First-principles data

| crystal | symmetry | case | functional | remark | result | experimental value |
|---|---|---|---|---|---|---|
| Ga4AlSb3As2 | Imm2 | - | HSE06 hybrid DFT | - | calculated band gap 0.81 eV | - |
| RuB2 (ruthenium boride) | Pmmn | +0.5% biaxial strain in the (010) plane | r2SCAN meta-GGA | - | ρ(300 K) 30.0 uOhm cm | unstrained RuB2 (orthorhombic layered, puckered boron honeycomb, Pmmn): resistivity = 22.5 μΩ cm (315 K, electrical transport) |
| MgCdPbZnSe4 | I-4 | - | DFT (PBEsol) | without LO-TO splitting | top zone-centre optical mode 263 cm^-1 | - |
| RbKLi2Te2 (rubidium potassium lithium telluride) | P4mm | - | DFT (PBEsol) | - | bulk modulus B0 20 GPa | - |